DFT results

L12 TaRh3 was studied in MACE-MPA-0 (machine-learned potential), where its formation energy equals -0.61 eV/atom. Within rev-vdW-DF2, GeSe (space group P63mc) is found to have a formation energy of -0.09 eV/atom. In the lab, GeSe (Pnma) shows a formation enthalpy of -50.3 kJ/mol (298.15 K). Within DFT (PBE), iron cobalt cadmium silicide (Fe2Co4CdSi) (space group No. 166) (constrained to the Fe2Co4ZnSi lattice) (remark: doubtful) is found to have a density of states within about 0.2 eV of the Fermi level of 0.262 states/eV per atom and a spin polarisation near the Fermi level of 59.48 %. Within DFT-LDA, CuGaAsCl (space group Cc) (+1.5% uniaxial strain along [010]) is found to have a calculated band gap of 0.25 eV. Within HSE06@PBE, Mo2 O12 S1 Te1 (space group No. 107) is found to have a calculated band gap of 2.71 eV. Within optB86b-vdW, ordered AlP0.5As0.5 (space group No. 115) ((001) plane strained biaxially by +1.2%) is found to have an energy relative to the unstrained cell of 2.145 meV/atom and a mean in-plane stress, positive in tension of 1.333 GPa. tungsten titanium selenide (WTiSe4) (space group No. 164) was studied in PBE+D3(BJ), where its density equals 7.422 g/cm³, its mean distance to the nearest neighbour equals 2.543 Å, its lattice constant a equals 3.354 Å, its lattice constant c equals 25.15 Å and its mean distance from the Ti site to its 6 nearest neighbours equals 2.538 Å. wurtzite cadmium selenide ((0001) plane strained biaxially by +1.5%) was studied in HSE06 hybrid DFT, where its calculated smallest direct gap equals 1.580 eV. When unstrained CdSe (P63mc) is measured, the band gap is 1.7 eV (bulk). InGaO3 (space group R3c) (+1.5% uniaxial strain along [0001]) was studied in HSE06@PBE, where its calculated band gap equals 3.27 eV. Experimentally, unstrained InGaO3 (β-Ga2O3 type, C2/m) has a band gap of 3.3 eV (approximate). sodium lithium manganese fluoride (NaLiMnF4) (space group No. 91) was studied in r2SCAN meta-GGA, where its net magnetic moment equals 0.00 μB/atom. scandium (space group No. 225) was studied in DFT (PBEsol), where its volume equals 23.6 Å³/atom. Experiment gives Sc (Fm-3m) a volume of 23.41 Å³/atom (diffraction). Within PBE+D3(BJ), Janus SnSSe ((0001) plane strained biaxially by +1%) is found to have a strain normal to the (0001) plane of -1.068 %. Within DFT-LDA, Sn2S2SeTe (space group P3m1) (remark: doubtful: it includes the strain energy of another functional's geometry) is found to have a formation energy of -0.31 eV/atom. Within r2SCAN meta-GGA, B2 MnZn (space group Pm-3m) (-0.8% biaxial strain in the (001) plane) is found to have a net magnetic moment of 0.00 μB/atom. Within DFT (PBE), InYAlN3 (space group Cm) is found to have a calculated band gap of 1.26 eV. lithium lutetium scandium sulfide (LiLu4ScS8) (space group No. 216) was studied in PET-OMat-S (machine-learned potential), where its formation energy equals -1.95 eV/atom. nickel mercury silicide (Ni4Hg3Si3) (space group No. 6) was studied in SevenNet-0 (machine-learned potential) (remark: doubtful: it relaxed to a cell whose proportions differ from the given one's by over 8%), where its formation energy equals -0.18 eV/atom. Within DFT (PBE), BaAl2HfO6 (space group R32) (at 3 GPa) is found to have a change in volume of -1.846 %. titanium niobium oxide (TiNbO4) (space group No. 65) was studied in DFT-LDA, where its volume equals 10.8 Å³/atom. the Li-Pt-Sn compound LiPt2Sn (space group No. 194) ((0001) plane strained biaxially by -0.75%) was studied in MACE-MPA-0 (machine-learned potential), where its energy relative to the unstrained cell equals 1.246 meV/atom and its mean in-plane stress, positive in tension equals -1.463 GPa. Within DFT (PBEsol), indium gallium aluminum antimonide (InGaAlSb3) (space group No. 44) (remark: without LO-TO splitting) is found to have a highest zone-center phonon frequency of 314 cm-1. ordered Hf0.5Ti0.5O2 (space group No. 4) (+1% [100] uniaxial strain, lateral dimensions fixed) was studied in DFT (PBEsol) (remark: doubtful), where its mean electron effective mass equals 4.18 m_e. Hf1 Lu2 O7 Si1 (space group No. 8) was studied in DFT (PBEsol), where its mean electron effective mass equals 0.44 m_e. ordered Ge0.625Si0.375 (space group No. 160) ((0001) plane strained biaxially by +1.5%) was studied in DFT-LDA (remark: doubtful: the gap is so narrow that the bands may be inverted), where its mean electron effective mass equals 0.35 m_e. ordered SrZr0.5Ti0.5O3 (space group No. 25) was studied in DFT (PBEsol), where its volume equals 13.1 Å³/atom. Within DFT (PBEsol), a 2D sheet of lead chromium telluride (PbCrTe3) is found to have a mean distance to the nearest neighbour of 2.758 Å, a height between the outermost atoms of 3.444 Å, a lattice constant a of 6.991 Å and a mean distance from the Pb site to its 4 nearest neighbours of 2.928 Å. VMoN2 (space group R-3m) (on the lattice of ZrMoN2) was studied in DFT (PBEsol), where its net magnetic moment equals 0.35 μB/atom. D0a MoNi3 was studied in RPBE, where its volume equals 12.1 Å³/atom. Experimentally, MoNi3 (Pmmn) has a volume of 11.90 Å³/atom (diffraction). calcium zirconium nickel germanide (CaZrNi4Ge4) (space group No. 12) ((100) plane strained biaxially by -1%) was studied in DFT (PBEsol), where its density of states within about 0.2 eV of the Fermi level equals 0.735 states/eV per atom, its energy relative to the unstrained cell equals 1.556 meV/atom and its mean in-plane stress, positive in tension equals -1.445 GPa. wurtzite gallium phosphide (under uniaxial strain of +2.4% in the [11-20] direction) was studied in r2SCAN meta-GGA, where its calculated smallest direct gap equals 1.476 eV. Experimentally, GaP (P63mc) has a band gap of 2.19 eV (nanostructure, film, 10 K, photoluminescence excitation). sodium bismuth tin oxide (NaBiSn2O6) (space group No. 123) was studied in WC, where its mean electron effective mass equals 0.35 m_e. Within PET-OMAD-S (machine-learned potential), ordered Ga0.4Al0.6As (space group No. 160) is found to have a shear modulus (Hill average) of 36.68 GPa, a Young's modulus (Hill average) of 92.79 GPa, an elastic constant C11 of 122.4 GPa, an elastic constant C12 of 41.67 GPa, an elastic constant C13 of 33.34 GPa and an elastic constant C33 of 130.3 GPa.